Calculated properties

LiZnP (space group F-43m) | PBEsol | static εr: 15.2; vs experimental value: static permittivity 9.6 (zincblende)
Ni2Co3Si10 (space group R-3m, no. 166), uniaxial strain ε = -2% along [1-100] | PBEsol | near-Fermi-level density of states (DOS, window half-width ≈ 0.4 eV): 0.231 states/eV per atom | strain-induced change in total energy: 3.345 meV/atom | uniaxial normal stress (compression negative): -4.348 GPa
ordered ZnSe0.5Te0.5 (space group Pmn21, no. 31) | Stillinger-Weber (force field) | compression modulus: 76 GPa
TiWAl2Ru2 (space group Imm2) | MACE-MPA-0 (machine-learned potential) | volume: 14.8 Å³/atom
GaIn2Te2Se (space group Immm, no. 71), uniaxial strain ε = -3% along [010] | PBEsol | calculated band gap: 0.00 eV
PtNiSi (space group F-43m) | AM05 | volume: 14.2 Å³/atom
AuScF4 (space group R-3m, no. 166), in the ScAgF4 lattice | PBE | mean nearest-neighbour distance: 2.169 Å | mean Au-site bond distance (CN = 8): 2.628 Å
HgZn2S2Se (space group Cm, no. 8) | HSE06@PBE | calculated band gap: 1.93 eV
PtTiTe4 (space group P2/m, no. 10), external pressure of 2 GPa | PBE+D3(BJ) | length of lattice vector a: 5.734 Å | cell length b: 3.882 Å | cell length c: 6.619 Å | mass per unit volume: 8.492 g/cc | mean nearest-neighbour distance: 2.711 Å | d_min(Te–first shell): 2.682 Å
WSSe (space group R3m, no. 160) | PBE+D3(BJ) | enthalpy of formation: -0.75 eV/atom
Cu3NiPt (space group R3m, no. 160), (0001) plane strained biaxially by +3% | r2SCAN | magnetic moment per atom: 0.17 Bohr magnetons per atom
ZrHf2S6 (space group C2/m, no. 12), (001) plane strained biaxially by -1% | HSE06@PBE | calculated lowest direct band-gap energy E_dir: 1.887 eV
sibirskite (CaHBO3), (001) plane strained biaxially by +2% | HSE06@PBE | calculated band gap: 6.58 eV
GeSb2Se4 (space group I-4m2) | PW91 (remark: without LO-TO splitting) | maximum zone-center phonon frequency (no LO-TO splitting): 133 cm^-1
ScVCl8 (space group P2) | SevenNet-l3i5+D3(BJ) (machine-learned potential) | volume: 24.4 Å³/atom
NbYO4 (space group Cmmm, no. 65) | SevenNet-0 (machine-learned potential) | enthalpy of formation: -2.99 eV/atom
H2PbFe2As2O10 (space group C2/m), -3% biaxial strain in the (100) plane | PBE | calculated band gap: 0.00 eV
ZrNbO4 (space group P4/mmm) | LDA | near-Fermi-level density of states (DOS, window half-width ≈ 0.2 eV): 0.744 states/eV per atom
VNbSe5 (space group Pmn21, no. 31) | PBEsol (remark: doubtful: it includes the strain energy of another functional's geometry) | enthalpy of formation: -0.42 eV/atom
GaAgCa2 (space group Amm2, no. 38) | PET-MAD-S 1.6 (machine-learned potential) | volume: 26.9 Å³/atom
MgCdGa2Al2O8 (space group Imm2), +1% uniaxial strain along [100] | PBEsol | calculated band gap: 2.75 eV
β-MnO2 (space group P42/mnm, no. 136) | LDA+U | largest on-site spin moment: 2.881 μB; vs experimental value: ordered moment 2.34 μB (rutile, for Mn, neutron scattering)
WCa3O6 (space group R-3, no. 148), (0001) plane strained biaxially by -2% | PBEsol | volume: 13.4 Å³/atom; vs experimental value: unstrained WCa3O6 (P21/c): volume 12.91 Å³/atom (diffraction)
TaLiO3 (space group C2/c, no. 15), biaxially strained by -3% in the (100) plane, cell otherwise fixed | PBE | calculated lowest direct band-gap energy E_dir: 4.164 eV; vs experimental value: unstrained TaLiO3 (R3c): smallest direct gap 4.9 eV (298 K)
CoNiRu (space group Imm2) | PET-OMat-S (machine-learned potential) | volume: 11.6 Å³/atom
CuZn (space group R-3m), +1.5% biaxial strain in the (0001) plane | PBEsol (remark: doubtful) | strain-induced change in total energy: 4.349 meV/atom
GeSb2Se2Te2, two-dimensional crystal, +2.25% uniaxial strain along the shortest lattice vector, other dimensions fixed | PET-MAD-S 1.6 (machine-learned potential) | strain-induced change in total energy: 2.337 meV/atom | uniaxial stress (tension positive): 1.543 N/m
ZrPCl (space group P3m1, no. 156), (0001) plane strained biaxially by -1.2% | PBE+D3(BJ) (remark: without LO-TO splitting) | maximum zone-center phonon frequency (no LO-TO splitting): 366 cm^-1
Si2GeO6 (space group C2, no. 5), biaxially strained by +2.4% in the (001) plane, cell otherwise fixed | B3LYP | calculated band gap: 6.94 eV
ordered Si0.5Sn0.5 (space group Fm-3m, no. 225) | PBEsol | volume: 21.7 Å³/atom
Cu2Se (space group Pn-3m, no. 224) | HSE06 | calculated lowest direct band-gap energy E_dir: 2.893 eV; vs experimental value: Cu2Se (fluorite, Fm-3m): band gap 1.2 eV (300 K, direct, uncertain)
ZnLi4GeO4 (space group C2/m, no. 12) | MACE-MPA-0 (machine-learned potential) (remark: without LO-TO splitting) | maximum zone-center phonon frequency (no LO-TO splitting): 723 cm^-1